PET-MAD-S 1.6 (machine-learned potential) run on monoclinic VMo3N4 [P2/m, #10] finished: shear modulus (Hill average) = 174.9 GPa, Young's modulus (Hill average) = 436.0 GPa, Poisson's ratio (Hill average) = 0.246, longitudinal speed of sound in a polycrystal = 7.846 km/s, transverse speed of sound in a polycrystal = 4.552 km/s, elastic Debye temperature = 705.0 K
SevenNet-0 (machine-learned potential) run on PtCoGeSi [Pmc21] finished: shear modulus (Hill average) = 40.15 GPa, Young's modulus (Hill average) = 109.8 GPa
PET-OMat-S (machine-learned potential) run on InGa2P2Sb [Imm2], on the lattice of InGa2As2Sb finished: shear modulus (Hill average) = 28.65 GPa, Young's modulus (Hill average) = 68.12 GPa, Poisson's ratio (Hill average) = 0.189, longitudinal speed of sound in a polycrystal = 4.130 km/s, transverse speed of sound in a polycrystal = 2.558 km/s, elastic Debye temperature = 277.6 K
PET-OMat-S (machine-learned potential) run on cubic Mg3Al [Pm-3m, #221] finished: shear modulus (Hill average) = 19.98 GPa, Young's modulus (Hill average) = 50.41 GPa, elastic constant C11 = 56.48 GPa, elastic constant C12 = 24.67 GPa, elastic constant C44 = 23.26 GPa, Poisson's ratio (Hill average) = 0.262
PET-MAD-S 1.6+D3(BJ) (machine-learned potential) run on trigonal Hf2ZrS3Se3 [P3m1, #156] finished: shear modulus (Hill average) = 23.33 GPa, Young's modulus (Hill average) = 56.73 GPa, elastic constant C11 = 126.0 GPa, elastic constant C12 = 22.43 GPa, elastic constant C13 = 8.98 GPa, elastic constant C33 = 31.95 GPa
DFT-LDA run on ZB indium phosphide finished: shear modulus (Hill average) = 33.92 GPa, Young's modulus (Hill average) = 87.75 GPa, elastic constant C11 = 100.4 GPa, elastic constant C12 = 56.14 GPa, elastic constant C44 = 45.16 GPa [lab value: shear modulus = 34 GPa, Young's modulus = 86 GPa, C11 = 102.2 GPa (zinc blende, 300 K), C12 = 57.3 GPa (zinc blende, 300 K), C44 = 45.6 GPa (298 K)]
PET-OMAD-S+D3(BJ) (machine-learned potential) run on orthorhombic zinc indium selenide [Ama2, #40] finished: shear modulus (Hill average) = 19.98 GPa, Young's modulus (Hill average) = 51.41 GPa, highest zone-centre vibration of the computed cell = 229.2 cm⁻¹, energy relative to the I-4 order = 11.27 meV/atom, Poisson's ratio (Hill average) = 0.287, longitudinal speed of sound in a polycrystal = 3.406 km/s
PET-OMat-S (machine-learned potential) run on Ti2C [Fd-3m] finished: shear modulus (Hill average) = 65.14 GPa, Young's modulus (Hill average) = 168.8 GPa, elastic constant C11 = 173.6 GPa, elastic constant C12 = 119.4 GPa, elastic constant C44 = 115.6 GPa
PET-OMat-S (machine-learned potential) run on trigonal PdCuCoSn [P3m1, #156] finished: shear modulus (Hill average) = 12.22 GPa, Young's modulus (Hill average) = 35.21 GPa, elastic constant C11 = 113.7 GPa, elastic constant C12 = 103.8 GPa, elastic constant C13 = 75.89 GPa, elastic constant C33 = 155.4 GPa
rigid-ion Morse (force field) run on stishovite (silica), under 5 GPa pressure finished: shear modulus (Hill average) = 155.9 GPa, Young's modulus (Hill average) = 403.3 GPa, elastic constant C11 = 499.2 GPa, elastic constant C12 = 158.3 GPa, elastic constant C13 = 260.8 GPa, elastic constant C33 = 624.4 GPa [lab value: SiO2 (stishovite (rutile structure), P42/mnm) at ambient pressure: C11 = 453 GPa (298 K), C12 = 211 GPa (298 K), C13 = 203 GPa (298 K), C33 = 776 GPa (298 K); SiO2 (stishovite, P42/mnm) at ambient pressure: shear modulus = 220 GPa, Young's modulus = 536.2 GPa]
PET-OMat-S (machine-learned potential) run on rhombohedral PbLi6Sc [R-3m, #166] finished: shear modulus (Hill average) = 8.34 GPa, Young's modulus (Hill average) = 22.32 GPa, elastic constant C11 = 47.39 GPa, elastic constant C12 = 11.87 GPa, elastic constant C13 = 9.47 GPa, elastic constant C33 = 50.69 GPa
DFT (PBEsol) run on cubic BaMgGe [F-43m, #216] finished: shear modulus (Hill average) = 8.63 GPa, Young's modulus (Hill average) = 23.88 GPa, elastic constant C11 = 73.25 GPa, elastic constant C12 = 14.42 GPa, elastic constant C44 = 2.53 GPa, Poisson's ratio (Hill average) = 0.383
DFT (PBEsol) run on rocksalt barium sulfide finished: shear modulus (Hill average) = 25.99 GPa, Young's modulus (Hill average) = 65.73 GPa, elastic constant C11 = 104.2 GPa, elastic constant C12 = 17.70 GPa, elastic constant C44 = 18.24 GPa
MACE-MPA-0 (machine-learned potential) run on PbCaSb4O12 [P-31m] finished: shear modulus (Hill average) = 48.39 GPa, Young's modulus (Hill average) = 123.8 GPa, elastic constant C11 = 220.8 GPa, elastic constant C12 = 95.71 GPa, elastic constant C13 = 46.64 GPa, elastic constant C33 = 103.6 GPa
SevenNet-l3i5 (machine-learned potential) run on monoclinic ordered SbAl0.5Ga0.5N2 [Pm, #6] finished: shear modulus (Hill average) = 35.19 GPa, Young's modulus (Hill average) = 91.25 GPa, Poisson's ratio (Hill average) = 0.297, longitudinal speed of sound in a polycrystal = 4.710 km/s, transverse speed of sound in a polycrystal = 2.533 km/s, elastic Debye temperature = 341.4 K
PET-MAD-S 1.6 (machine-learned potential) run on monoclinic VW2MoSi8 [P2/m, #10] finished: shear modulus (Hill average) = 168.3 GPa, Young's modulus (Hill average) = 391.7 GPa, Poisson's ratio (Hill average) = 0.164, longitudinal speed of sound in a polycrystal = 7.318 km/s, transverse speed of sound in a polycrystal = 4.641 km/s, elastic Debye temperature = 644.8 K
DFT-LDA run on Ca4Bi2O [I4/mmm] finished: shear modulus (Hill average) = 35.71 GPa, Young's modulus (Hill average) = 87.42 GPa, elastic constant C11 = 111.0 GPa, elastic constant C12 = 25.68 GPa, elastic constant C13 = 26.67 GPa
DFT (PBEsol) run on cubic MgCaAl4O8 [F-43m, #216] finished: shear modulus (Hill average) = 66.87 GPa, Young's modulus (Hill average) = 178.4 GPa, elastic constant C11 = 226.4 GPa, elastic constant C12 = 155.5 GPa, elastic constant C44 = 102.1 GPa
MACE-MPA-0 (machine-learned potential) run on monoclinic ordered Ta1.5Nb0.5TiC3 [C2, #5] finished: shear modulus (Hill average) = 214.7 GPa, Young's modulus (Hill average) = 528.9 GPa
PET-OMat-S (machine-learned potential) run on orthorhombic MgCo3O4 [Amm2, #38] (remark: not the ground state) finished: shear modulus (Hill average) = 27.60 GPa, Young's modulus (Hill average) = 76.61 GPa, Poisson's ratio (Hill average) = 0.388, longitudinal speed of sound in a polycrystal = 5.941 km/s, transverse speed of sound in a polycrystal = 2.542 km/s, elastic Debye temperature = 364.8 K
MACE-MPA-0 (machine-learned potential) run on orthorhombic Hf6ZrTaN8 [Fmm2, #42] finished: shear modulus (Hill average) = 149.5 GPa, Young's modulus (Hill average) = 379.0 GPa, Poisson's ratio (Hill average) = 0.268, longitudinal speed of sound in a polycrystal = 6.009 km/s, transverse speed of sound in a polycrystal = 3.384 km/s, elastic Debye temperature = 495.6 K
DFT-LDA run on monoclinic nickel diarsenide [C2/c, #15] finished: shear modulus (Hill average) = 54.49 GPa, Young's modulus (Hill average) = 138.1 GPa, Poisson's ratio (Hill average) = 0.267, longitudinal speed of sound in a polycrystal = 4.967 km/s, transverse speed of sound in a polycrystal = 2.800 km/s
spline MEAM (force field) run on monoclinic silicon [C2/m, #12] finished: shear modulus (Hill average) = 31.43 GPa, Young's modulus (Hill average) = 85.20 GPa, Poisson's ratio (Hill average) = 0.355, Vickers hardness (empirical estimate) = 4.746 GPa, longitudinal speed of sound in a polycrystal = 7.816 km/s, transverse speed of sound in a polycrystal = 3.703 km/s [lab value: Si (Fd-3m): shear modulus = 66.2 GPa, Young's modulus = 161 GPa (polycrystal, approximate value), Vickers hardness = 11.7 GPa (175 g load), longitudinal speed of sound = 8.47 km/s; Si (cubic, Fd-3m): transverse speed of sound = 5.3 km/s; Si (phase not stated): Poisson's ratio = 0.22 (isotropic average)]
DFT (PBEsol) run on rhombohedral K4PI [R-3m, #166] (remark: doubtful: differences from other cells or methods may come from unequal k-meshes, smearings or other settings) finished: shear modulus (Hill average) = 5.67 GPa, Young's modulus (Hill average) = 14.38 GPa, elastic constant C11 = 20.57 GPa, elastic constant C12 = 8.24 GPa, elastic constant C13 = 6.10 GPa, elastic constant C33 = 13.66 GPa
GFN1-xTB (tight binding) run on tungstenite (tungsten disulfide) [P6_3/mmc, #194] (remark: doubtful: it relaxed to a cell whose proportions differ from the given one's by over 8%) finished: shear modulus (Hill average) = 36.82 GPa, Young's modulus (Hill average) = 92.51 GPa, energy relative to the R3m structure = 1.11 meV/atom, Poisson's ratio (Hill average) = 0.256 [lab value: WS2 (P63/mmc): Young's modulus = 302.4 GPa (monolayer)]
SevenNet-0 (machine-learned potential) run on hexagonal Si3Sb4 [P6_3, #173] finished: shear modulus (Hill average) = 7.91 GPa, Young's modulus (Hill average) = 22.01 GPa, energy relative to the P63/m structure = -6.97 meV/atom
PET-OMAD-S (machine-learned potential) run on SiGe [P63/mmc] finished: shear modulus (Hill average) = 27.41 GPa, Young's modulus (Hill average) = 73.94 GPa, energy relative to the Cm structure = 258.9 meV/atom
PET-OMat-S (machine-learned potential) run on tetragonal HfNbO4 [P-4m2, #115] finished: shear modulus (Hill average) = 69.73 GPa, Young's modulus (Hill average) = 182.6 GPa, elastic constant C11 = 344.5 GPa, elastic constant C12 = 198.2 GPa, elastic constant C13 = 51.71 GPa, elastic constant C33 = 230.6 GPa
DFT (PBEsol) run on tetragonal ordered In0.2Ga0.8Sb [I-4, #82] finished: shear modulus (Hill average) = 28.09 GPa, Young's modulus (Hill average) = 70.79 GPa, elastic constant C11 = 81.17 GPa, elastic constant C12 = 30.30 GPa, elastic constant C13 = 36.09 GPa, elastic constant C33 = 75.82 GPa
PET-MAD-S 1.6 (machine-learned potential) run on orthorhombic ordered Cd0.8Zn0.2Se [Imm2, #44] finished: shear modulus (Hill average) = 17.46 GPa, Young's modulus (Hill average) = 46.92 GPa
PW91 run on zincblende copper(I) chloride [F-43m, #216] finished: shear modulus (Hill average) = 10.52 GPa, Young's modulus (Hill average) = 29.50 GPa, elastic constant C11 = 57.98 GPa, elastic constant C12 = 46.13 GPa, elastic constant C44 = 15.44 GPa [lab value: shear modulus = 8.9 GPa, Young's modulus = 24.8 GPa, C11 = 45.4 GPa (cubic, single crystal, 298 K), C12 = 36.3 GPa (single crystal, 300 K), C44 = 13.6 GPa (single crystal, 300 K)]
PET-MAD-S 1.6 (machine-learned potential) run on MgCu3S3Se [Pm] finished: shear modulus (Hill average) = 14.32 GPa, Young's modulus (Hill average) = 40.37 GPa